Simulation summary

matlockite-type SrFCl, +1.2% biaxial strain in the (001) plane by revPBE → harmonic mean of the directional hole effective masses 1.579 m_0
HfN (P6_3/mmc), -1% biaxial strain in the (0001) plane by PBE (remark: doubtful) → mean Fermi speed 4.865 10⁵ m/s
Pb2OF5 (C2/m) by SevenNet-0 (machine-learned potential) → E_form -1.81 eV per atom
CoSeO4F (C2/c) by PBE+U → lattice parameter a 7.550 Å, lattice constant b 7.519 Å, c-axis lattice parameter 7.419 Å, interaxial angle β in the conventional cell 119.4 degrees
TiSiN (I4_1md) by PBE → lattice parameter a 4.239 Å, c-axis lattice parameter 7.629 Å, density 4.360 g/cm3, avg. NN distance r_NN 1.954 Å, shortest bond length from N to its first coordination sphere 1.883 Å, largest N–ligand distance in the first coordination shell 2.128 Å
GeBi2Te4, 2D sheet by PBEsol → theoretical E_gap 0.39 eV
Ag3Cu2CoSn2 (R3m) by PBE → magnetic moment per atom 0.17 μB/atom
Sb3Se2S (P-3m1) by PBE (remark: doubtful) → electronic DOS in a window of about ±0.2 eV centered on the Fermi energy 0.451 states/eV per atom
Pb2MnHgO4 (P4/mmm) by RPBE → largest on-site spin moment 2.513 μ_B
SrZrO3 (Pm-3m), on the lattice of SrTiO3 by GW (G0W0 from LDA) → theoretical minimum direct energy gap 5.508 eV
AgInW2O8 (P2/c) by PBE0@PBE → theoretical minimum direct energy gap 4.750 eV; vs measured: AgInW2O8 (P2/c): band gap = 3.12 eV (nanostructure, UV-vis diffuse reflectance)
C5Si7 (P3m1) by PBE → V/N 11.8 Å3/atom
ZrNbO4 (P-4m2) by LDA → electronic DOS in a window of about ±0.2 eV centered on the Fermi energy 0.637 states/eV per atom, G_Hill 86.63 GPa, VRH Young's modulus 230.3 GPa, elastic constant C11 440.1 GPa, elastic constant C12 234.2 GPa, elastic constant C13 92.55 GPa
Mg2GaAl3O8 (Cm), +2.4% uniaxial strain along [010], other dimensions held by PBEsol → m_e* 0.32 m_0
ordered Ga0.75Al0.25As0.75Sb0.25 (Pmm2) by PET-MAD-S 1.6 (machine-learned potential) → V/N 24.3 Å3/atom
L21 TiRu2Al by PBEsol → V/N 13.7 Å3/atom
Sc3GaN4 (P4/mmm), on the lattice of Sc3InN4 by PBE → bulk elastic modulus 145 GPa
Sr2ZnWO6 (P2_1/c), -0.75% biaxial strain in the (001) plane by PBE → lattice parameter a 5.634 Å, lattice constant b 5.635 Å, c-axis lattice parameter 9.846 Å, density 6.740 g/cm3, avg. NN distance r_NN 2.072 Å, shortest bond length from W to its first coordination sphere 1.933 Å; vs measured: Sr2ZnWO6 (P21/c): a = 5.63, b = 5.606 Å (powder X-ray diffraction, on the paper's own axes)
GaScO3 (R3c) by HSEsol → theoretical E_gap 5.59 eV
Cd4Hg2SeS5 (P3m1), +3% biaxial strain in the (11-20) plane by PBE → V/N 28.1 Å3/atom
In5Al2N7 (C2), -0.8% biaxial strain in the (001) plane by PBEsol → V/N 13.7 Å3/atom
Rb2AgInBr6 (Fm-3m), +2.4% biaxial strain in the (001) plane, other dimensions held by PBEsol → avg. NN distance r_NN 2.938 Å, shortest bond length from Br to its first coordination sphere 2.701 Å, largest Br–ligand distance in the first coordination shell 2.858 Å
ordered GeS0.25Se0.5Te0.25 (Pm), +1% uniaxial strain along [010] by rev-vdW-DF2 (remark: doubtful) → m_e* 0.22 m_0
HfVTi2O8 (P422) by PBE (remark: doubtful: the gap is so narrow that the bands may be crossed or inverted) → theoretical E_gap 0.03 eV
Ti2NbCN2 (Amm2), +1% biaxial strain in the (100) plane by r2SCAN → lattice parameter a 4.317 Å, lattice constant b 4.373 Å, c-axis lattice parameter 13.11 Å, density 6.136 g/cm3, avg. NN distance r_NN 2.150 Å, shortest bond length from C to its first coordination sphere 2.150 Å
TiAlN (I-4m2) by PBE → electronic DOS in a window of about ±0.2 eV centered on the Fermi energy 0.688 states/eV per atom, isotropically averaged Drude plasma energy 3.085 eV, ω_p (basal plane) 3.370 eV, intraband plasma frequency ω_p (E ∥ c) 2.414 eV, product of resistivity and electron mean free path, averaged over directions 13.15 10⁻¹⁶ Ω m², in-plane ρ_0 × λ (⊥ c) 10.46 10⁻¹⁶ Ω m²
TaMo2S5Se, 2D sheet by PBE (remark: doubtful) → work function φ 5.82 eV
K3Cl2Br (I4/mmm), +3% uniaxial strain along [110], other dimensions held by PBEsol → strain energy 2.900 meV/atom, uniaxial stress σ (positive in tension) 0.978 GPa
cubic K3Sb (Fm-3m), at 1 GPa by HSEsol → theoretical minimum direct energy gap 1.748 eV; vs measured: K3Sb (cubic, Fm-3m): band gap = 1.4 eV (p-type photocathode)
CaCuOS (Cmcm) by MACE-MPA-0 (machine-learned potential) (remark: doubtful: it relaxed to a cell whose proportions differ from the given one's by over 8%) → lowest ω_opt(Γ) (< 0 if imaginary) -47.10 cm-1
Ga2AlPAs2 (P3m1) by PBEsol → elastic constant C13 36.82 GPa, elastic constant C33 151.1 GPa, elastic constant C44 39.11 GPa
SnGeSb4Te8 (Cm), +2% uniaxial strain along [001], other dimensions held by PBEsol0 (remark: doubtful: the step to a band edge, which was taken from another method's bands, may not hold here) → theoretical E_gap 1.27 eV